Calculated properties

Compound	Symmetry	System	measured	Method	Remark	Result
MnSe	R-3m	+2% biaxial strain in the (11-20) plane, other dimensions held	-	DFT-PBEsol	-	total magnetic moment per atom 0.00 μB per atom
Cd$_{3}$Zn$_{3}$Se$_{2}$Te$_{4}$	P3m1, no. 156	-	-	HSE06@PBE	-	theoretical E$_{gap}$ 0.86 eV
Cu$_{4}$In$_{3}$AlO$_{8}$	P2/m, no. 10	at 6 GPa	-	SCAN	doubtful	directionally averaged hole effective mass (harmonic mean) 3.115 m_0
Sc$_{3}$P$_{2}$	P4/m, no. 83	-1% equibiaxial strain in (001)	-	DFT (LDA)	-	density of states within about 0.4 eV of the Fermi energy 0.851 states/eV per atom
GdFe$_{4}$Al$_{8}$	I4/mmm, no. 139	-1.6% equibiaxial strain in (001)	-	DFT-PBEsol	-	density of states within about 0.4 eV of the Fermi energy 0.589 states/eV per atom; spin polarisation near the Fermi level -25.48 %; max. atomic spin moment m$_{s}$ 6.902 Bohr magnetons; strain energy per atom 7.390 meV per atom; half-trace of the in-plane stress tensor (compression negative) -5.240 GPa
monoclinic HfO$_{2}$	P2$_{1}$/c, no. 14	+3.6% [001]/[010] shear strain	unstrained HfO2 (monoclinic, P21/c): smallest direct gap 5.61 eV (powder, 300 K, diffuse reflectance)	PBE0@PBE	-	theoretical minimum direct energy gap 6.689 eV
Cu2SeSO8	Amm2	-	-	DFT-PBEsol	-	lattice parameter along the a axis 6.480 Å; unit-cell edge length b 5.384 Å; c-axis lattice parameter 7.873 Å; ρ 4.426 g/cm3; ⟨d$_{NN}$⟩ 1.637 Å; shortest Se nearest-neighbour distance 1.659 Å
BaSnTi$_{2}$O$_{6}$	Imm2, no. 44	-	-	DFT-PBE	-	directionally averaged hole effective mass (harmonic mean) 0.874 m_0
Zr$_{2}$HfC$_{3}$	P$\bar{3}$m1, no. 164	-	-	DFT-PBE	-	bulk resistivity × MFP, c direction 29.83 10⁻¹⁶ Ω m²
ZrNb$_{5}$N$_{6}$	Cmmm, no. 65	-	-	DFT-PBE	-	density of states within about 0.4 eV of the Fermi energy 0.462 states/eV per atom
W$_{6}$Mo	Fmmm, no. 69	-1% equibiaxial strain in (010)	-	DFT-PBEsol	-	lattice parameter along the a axis 3.119 Å; unit-cell edge length b 4.498 Å; c-axis lattice parameter 30.92 Å; ρ 18.36 g/cm3; ⟨d$_{NN}$⟩ 2.701 Å; shortest W nearest-neighbour distance 2.694 Å
GeSi$_{3}$C$_{3}$Sn	P3m1, no. 156	uniaxially strained by -0.5% along [1$\bar{1}$00]	-	MACE-MPA-0 (machine-learned potential)	doubtful: it relaxed to a cell whose proportions differ from the given one's by over 8%	strain energy per atom 0.140 meV per atom; uniaxial stress (+ tensile, − compressive) -0.632 GPa
CaZn$_{3}$O$_{4}$	Amm2, no. 38	-	-	SevenNet-l3i5 (machine-learned potential)	-	ΔE$_{f}$ -1.73 eV/atom
La$_{2}$WO$_{6}$	R$\bar{3}$, no. 148	-	-	DFT-HSE06	-	theoretical minimum direct energy gap 4.342 eV
Sn3PtS8	R-3m	+1.6% biaxial strain in the (0001) plane	-	DFT-PBEsol	-	(0001) out-of-plane strain -0.640 %
Ga$_{2}$AlP$_{2}$As	P3m1, no. 156	-	-	MACE-MPA-0 (machine-learned potential)	-	volume per atom 21.7 Å^3/atom
ordered Sc$_{0.5}$In$_{0.5}$N	P4/mmm, no. 123	-	-	DFT (LDA)	-	ΔE$_{f}$ -1.10 eV/atom
Li$_{2}$CdZnP$_{2}$	R3m, no. 160	uniaxially strained by -4.5% along [1$\bar{1}$00]	-	PBE+D3	-	theoretical E$_{gap}$ 0.75 eV
MgS	P63mc	at 1.5 GPa	-	DFT-r2SCAN	-	theoretical E$_{gap}$ 4.29 eV
TiSi	Cmmm, no. 65	-	-	RPBE	without LO-TO splitting	highest optical phonon frequency at Γ 345 cm^-1
fluorite-type Al2Cu	Fm-3m	+0.5% biaxial strain in the (111) plane	unstrained Al2Cu (I4/mcm): volume 14.96 Å³/atom (diffraction)	DFT-PBE	-	volume per atom 16.3 Å^3/atom
AgBiSeCl2	Cmcm, #63	-	-	r²SCAN+rVV10	doubtful: it includes the strain energy of another functional's geometry	ΔE$_{f}$ -0.76 eV/atom
SbTe$_{4}$	P4/mcc, no. 124	-2.25% equibiaxial strain in (001)	-	revPBE	doubtful	density of states within about 0.2 eV of the Fermi energy 0.292 states/eV per atom
PtPdNi$_{2}$Ge$_{4}$	Pm, no. 6	under biaxial strain of +2% in the (001) plane, other dimensions fixed	-	DFT-r2SCAN	doubtful: the average over energy may be far from the value at the Fermi level itself, and can even change the other way	density of states within about 0.2 eV of the Fermi energy 0.293 states/eV per atom
Ga2Al3P2As3	Imm2	-	-	revTPSS	-	directionally averaged hole effective mass (harmonic mean) 0.240 m_0
WTa$_{3}$SeTe$_{7}$	Pm, no. 6	-	-	DFT (LDA)	-	density of states within about 0.4 eV of the Fermi energy 0.539 states/eV per atom
AgPtMnF$_{6}$	Cc, no. 9	-	-	PBE+U	-	total magnetic moment per atom 0.00 μB per atom
Mg2TiGeO6	R3	at 5 GPa	-	DFT-r2SCAN	-	directionally averaged hole effective mass (harmonic mean) 1.567 m_0
ordered Hf$_{0.75}$Zr$_{0.25}$Se$_{2}$	P2/m, no. 10	-	-	DFT (LDA)	doubtful: the gap is so narrow that the bands may be crossed or inverted	theoretical E$_{gap}$ 0.12 eV
HFeSe$_{2}$	Pnnm, no. 58	-	-	MACE-MPA-0 (machine-learned potential)	-	volume per atom 14.4 Å^3/atom
GaInO$_{3}$	R3c, no. 161	under biaxial strain of +3% in the (0001) plane, other dimensions fixed	-	DFT-PBE	doubtful	directionally averaged hole effective mass (harmonic mean) 1.773 m_0; strain energy per atom 24.94 meV per atom
InS	I4/mcm	-	InS (Pnnm): highest zone-centre phonon 317.6 cm⁻¹ (single crystal, 300 K, Raman scattering)	DFT-r2SCAN	without LO-TO splitting	highest optical phonon frequency at Γ 338 cm^-1